Calculated properties

## Ca₃LaB₂₄ (space group Cmmm, No. 65)
DFT (r2SCAN) results
absorptive part of the interband relative permittivity at 3 eV: 5.6
absorptive part of the interband relative permittivity at 5 eV: 8.3

## Ca₂RhO₄ (space group Pbam, No. 55)
DFT (r2SCAN) results
avg. Bader charge (Ca): 1.56 e
avg. Bader charge (Rh): 1.55 e
avg. Bader charge (O): -1.17 e

## Ag₃(NO₃)₂(SCN) (space group P-1, No. 2)
DFT (r2SCAN) results
average Bader volume per Ag atom: 18.8 Å3
average Bader volume per C atom: 10.4 Å3
average Bader volume per N atom: 9.1 Å3
average Bader volume per S atom: 20.0 Å3
average Bader volume per O atom: 13.3 Å3

## BaCu₂SiS₄ (space group I222, No. 23)
r²SCAN shifted to the HSE06 gap results
real part of the refractive index for E ∥ a at 589 nm: 2.47
index of refraction for b-polarized light (589 nm): 2.42
refractive index n in the crystallographic c direction at λ = 589 nm: 2.47

## KPbFe₂I₈ (space group P1, No. 1)
r²SCAN+U+rVV10 results
hole effective mass m_h* at 27° to the [011] axis: 4.2 m_e
hole effective mass m_h* at 21° to the [101] axis: 7.0 m_e
hole effective mass m_h* at 16° to the [11−1] axis: 19 m_e

## Zr3AlN (space group Cmcm)
DFT (r2SCAN) results
modulus of rigidity (G): 97.3 GPa
tensile modulus: 239 GPa
Poisson's ratio: 0.23
mass per unit volume: 5.97 g/cm³
K: 145 GPa
universal anisotropy index A^U: 0.20

## YAu2InGa (space group P4/nmm)
DFT (r2SCAN) results
reflectance at 450 nm: 47 %
reflectance at 550 nm: 49 %
reflectance at 633 nm: 53 %
reflectance at 650 nm: 55 %

## rhombohedral germanium telluride
GW (G0W0@r²SCAN) results
calculated band gap: 0.72 eV
measured: optical gap 0.5 eV

## Tl₂NbO₃F (space group I4mm, No. 107)
r²SCAN+rVV10 results
CBM effective mass: 0.49 m_e

## ordered Mg₀.₅Cd₀.₅Te₀.₅Se₀.₅ (space group R3m, No. 160)
hybrid DFT (HSE06) results
calculated band gap: 1.83 eV

## KEu₂I₅ (space group P2₁/c, No. 14)
r²SCAN+rVV10 results
formation energy per atom: -1.83 eV/atom

## ZrTiMoIr (space group F-43m, No. 216)
DFT (r2SCAN) results
distance between the nearest titanium and iridium atoms: 2.78 angstrom
distance between the nearest titanium and molybdenum atoms: 2.78 angstrom
distance between the nearest zirconium and molybdenum atoms: 2.78 angstrom

## Ac₂O₂(CO₃) (space group Cmcm, No. 63)
r²SCAN shifted to the HSE06 gap results
refractive index in the long-wavelength limit: 1.82
electronic part of the relative permittivity (ε_el): 3.32
index of refraction n for 589 nm light: 1.85
static electronic birefringence: 0.073
589 nm birefringence: 0.077
Abbe number V_d: 50

## Sr₂MgPd₄Ge₃ (space group P-4m2, No. 115)
DFT (r2SCAN) results
Sr 4d PDOS at E_F (states/eV/Sr atom): 0.50
Pd 4d PDOS at E_F (states/eV/Pd atom): 0.30
Ge 4s PDOS at E_F (states/eV/Ge atom): 0.043
Ge 4p PDOS at E_F (states/eV/Ge atom): 0.74

## La₄PtS₇ (space group C2/m, No. 12)
DFT (r2SCAN) results
elastic stiffness C11: 98.1 GPa
elastic stiffness C12: 41.0 GPa
elastic stiffness C13: 40.6 GPa
elastic stiffness C22: 146 GPa
elastic stiffness C23: 66.8 GPa
elastic stiffness C33: 88.9 GPa

## TbMgSn (space group I4/mmm, No. 139)
DFT (r2SCAN) results
avg. Bader charge (Tb): 1.39 e
avg. Bader charge (Mg): 1.11 e
avg. Bader charge (Sn): -2.50 e

## Sr₃Ca₃As₄P₂ (space group P-62m, No. 189)
r²SCAN+rVV10 results
principal EFG component V_zz at the Sr site: -2.25 ×10²¹ V/m²
asymmetry parameter of the electric field gradient at Sr: 0.08
magnitude of C_Q(Sr): 16.6 MHz
highest Sr NQR frequency: 2.76 MHz
principal EFG component V_zz at the Ca site: -1.16 ×10²¹ V/m²
asymmetry parameter of the electric field gradient at Ca: 0.01

## Nb₂W₃Mo₂ (space group R-3m, No. 166)
DFT (r2SCAN) results
resistivity–mean free path product along the worst axis: 10.0 ×10⁻¹⁶ Ω m²

## C₁₈H₂₄I₂ (space group P-1, No. 2)
r²SCAN+rVV10 results
atomic volume: 8.5 Å3/atom
measured: volume 8.71 Å³/atom (100 K, diffraction)

## Eu₅In₂Sb₆ (space group Pbam, No. 55)
r²SCAN+rVV10 results
avg. Im ε_inter for λ from 800 to 2500 nm: 8.7

## CaSc₂Ga₉ (space group P4/mmm, No. 123)
DFT (r2SCAN) results
formation energy per atom: -0.43 eV/atom

## Ti₂NiAl (space group I4/mmm, No. 139)
DFT (r2SCAN) results
CIE L*: 76
CIELAB a*: 0.00
b* coordinate in CIELAB colour space: -3
CIE 1976 a,b chroma: 3

## CaAl₂SiO₆ (space group P1, No. 1)
DFT (r2SCAN) results
atomic volume: 10.5 Å3/atom

## Ca₃Pd₈Au (space group R3m, No. 160)
DFT (r2SCAN) results
Pd 4d orbital occupancy per atom: 9.5
occupied Pd 4d band center relative to the Fermi level: -2.63 eV
Au 5d orbital occupancy per atom: 9.8
occupied Au 5d band center relative to the Fermi level: -3.76 eV

## SrCuAuSi₂ (space group I-4m2, No. 119)
DFT (r2SCAN) results
closest Si–Si contact distance: 2.40 angstrom
distance between the nearest gold and silicon atoms: 2.52 angstrom
distance between the nearest copper and silicon atoms: 2.52 angstrom
distance between the nearest strontium and silicon atoms: 3.26 angstrom

## Sr3Pd4Bi2 (space group C2/m)
r²SCAN+rVV10 results
Pd 4d orbital occupancy per atom: 9.6
occupied Pd 4d band center relative to the Fermi level: -2.74 eV
Bi 6s orbital occupancy per atom: 1.8
occupied Bi 6s band center relative to the Fermi level: -11.27 eV
Bi 6p orbital occupancy per atom: 4.0
occupied Bi 6p band center relative to the Fermi level: -2.84 eV

## Cs2PbGeCl6 (space group Fm-3m)
r²SCAN+rVV10 results
DOS effective mass m_d* of the conduction band: 0.93 m_e
electron effective density of states (Nc) at 300 K: 2.3e+19 cm^-3
energy of the next conduction band above the lowest one: 0.00 eV
effective hole mass: 0.15 m_e
DOS effective mass m*_DOS (holes): 0.15 m_e
VB effective density of states at 300 K: 1.4e+18 cm^-3

## Sc₅Ru₃ (space group P6₃/mcm, No. 193)
DFT (r2SCAN) results
avg. Im ε_inter for λ from 800 to 2500 nm: 38

## V₃Fe₂Al₂ (space group R-3m, No. 166)
DFT (r2SCAN) results
largest on-site spin moment (sphere-integrated): 1.65 μB

## CrTh₃N₆ (space group Cmc2₁, No. 36)
r²SCAN shifted to the HSE06 gap results
calculated absorption onset energy minus bandgap: 0.14 eV
direct-transition absorption onset at α = 10 × 10⁴ cm⁻¹: 2.89 eV
direct optical absorption coefficient α at λ = 589 nm: 0.00 per μm
ideal solar cell efficiency for a 0.5 μm thick absorber with direct absorption only: 8.2 %

## Tl₂CuCoO₄ (space group Fddd, No. 70)
r²SCAN+U+rVV10 results
remark: One compound that might be among its lowest competing phases, Cu5Co19O32 (structure by analogy, space group R3m, with 56 atoms in its primitive cell), went uncalculated, so the energy above the hull may be too low
E above hull: 203 meV atom⁻¹

## SrAgVO₄ (space group P2₁/m, No. 11)
r²SCAN shifted to the HSE06 gap results
direct-transition absorption onset at α = 1 × 10⁴ cm⁻¹: 4.27 eV
calculated absorption onset energy minus bandgap: 0.24 eV
direct-transition absorption onset at α = 10 × 10⁴ cm⁻¹: 4.55 eV
direct optical absorption coefficient α at λ = 589 nm: 0.00 per μm
ideal solar cell efficiency for a 0.5 μm thick absorber with direct absorption only: 0.0 %